{"compound": "Ga₃In₃P₂Sb₄", "space_group": "Cm", "system": "+1.5% biaxial strain in the (001) plane", "method": "r²SCAN", "energy relative to the unstrained cell [meV/atom]": 4.484, "mean in-plane stress, positive in tension [GPa]": 1.659}
{"compound": "Ag₅SbS₄", "space_group": "C2/m", "system": "+2% uniaxial strain along [100]", "expt.": "unstrained Ag5SbS4 (Cmc21): volume = 20.87 Å³/atom (diffraction)", "method": "PBEsol", "volume [Å³ per atom]": 19}